| Compound | Space group | Case | Method | Remark | Result | measured |
|---|---|---|---|---|---|---|
| HgZnS2 | Pna21 | (100) surface, 10.2 Å film | PET-OMAD-S (machine-learned potential) | - | γ_surf 0.31 J/m² | - |
| tin(II) oxalate | C2/c | B_C, 1/12 substitution | LDA | doubtful: it includes the strain energy of another functional's geometry | substitution energy E_sub -1.14 eV | - |
| double perovskite cesium sodium lanthanum chloride | - | neutral Clᵢ, supercell size: 30 atoms | PBEsol | - | net spin magnetisation per cell 1 μB | - |
| K₂HN₃C₃O₃ | Cmcm | Si_C (site 2 of 2), 1/6 substitution | B1WC | - | calculated max. energy gap near E_F 5.463 eV; calculated occupied-unoccupied gap 5.463 eV | undoped K2HN3C3O3 (Cmcm): optical gap 4.94 eV (UV absorption cut-off edge) |
| Mn₂PtGe | P4/mmm | Si_Ge, 1/8 substitution | PBEsol | - | electronic density of states near the Fermi level (within about 0.4 eV) 0.692 states/eV per atom; near-E_F spin polarization -14.84 %; net spin magnetisation per cell 39.5 μB; maximum spin magnetic moment on a single atom 2.567 μB | - |
| BaZnO2 | Pnma | - | PBEsol | - | calculated smallest direct gap 2.454 eV | - |
| CdSb2 | P-3m1 | Pb substituting for Sb, 1 in 18 | r2SCAN+rVV10 | - | electronic density of states near the Fermi level (within about 0.4 eV) 0.412 states/eV per atom | - |
| Co2CuSi2 | P4/mbm | Sn substituting for Si, 1 in 12 | r²SCAN | - | electronic density of states near the Fermi level (within about 0.4 eV) 0.335 states/eV per atom | - |
| Ba2SrZn2Ga2 | R-3m | - | PET-OMat-S (machine-learned potential) | - | lowest optical-branch frequency at the BZ center (negative for an imaginary mode) 29.94 cm-1 | - |
| arsenic trioxide | C2 | Pb_As, 1/12 substitution | HSE06+D3(BJ) | - | substitution energy E_sub 2.06 eV | - |
| YInV₂O₈(100) | I4̄m2 | 10.5 Å thick | HISS | - | calculated E_gap 4.98 eV | - |
| YZn₂Ga₂(100) | P4/nmm | 6.1 Å thick | HSE12s | doubtful: the cells may differ in a second way, such as a distortion that only some of them made, so their differences needn't come from the stated change | E_vac − E_F 3.83 eV | - |
| Hf₄SiP | P4/mcc | - | HSE06 | - | electronic density of states near the Fermi level (within about 0.4 eV) 0.290 states/eV per atom | - |
| gamma-Ti3O5 | C2/c | Be substituting for O (site 1 of 3), 1 in 20 | BEEF-vdW | - | electronic density of states near the Fermi level (within about 0.4 eV) 0.585 states/eV per atom | - |
| AuAg₄(110) | I4/mmm | 6.1 Å thick | HSE06 | doubtful: it includes the strain energy of another functional's geometry | γ_surf 0.87 J/m² | - |
| VCr₃Pt₁₂ | Im3̄m | - | SCAN+rVV10 | - | magnetic moment 0.69 μB per atom | - |
| YHfSb | P4/nmm | neutral Y_Hf, supercell size: 24 atoms | MS-B86bl | - | electronic density of states near the Fermi level (within about 0.4 eV) 0.759 states/eV per atom | - |
| Y5Ir4Ni | P4/mmm | - | GAM | - | electronic density of states near the Fermi level (within about 0.2 eV) 0.485 states/eV per atom | - |
| Y5Ru2Au | Fmmm | - | HSE06 | - | electronic density of states near the Fermi level (within about 0.4 eV) 0.649 states/eV per atom | - |
| LaPt | Cmcm | neutral La_Pt, 24-atom cell, La-rich growth conditions | PBEsol | - | formation energy 1.13 eV | - |
| SrNi₄P₂(001) | P4₂/mnm | 8.7 Å thick | HSE06 | - | electronic density of states near the Fermi level (within about 0.2 eV) 0.497 states/eV per atom | - |
| RuIrCu | P4/nmm | - | PBEsol | - | bulk elastic modulus 272 GPa | - |
| La₄As₃Se | P2/c | neutral V_Se, supercell size: 32 atoms | HISS | - | electronic density of states near the Fermi level (within about 0.4 eV) 0.279 states/eV per atom | - |
| Zr3TiO8 | Pm | - | TASK | - | calculated E_gap 3.62 eV | - |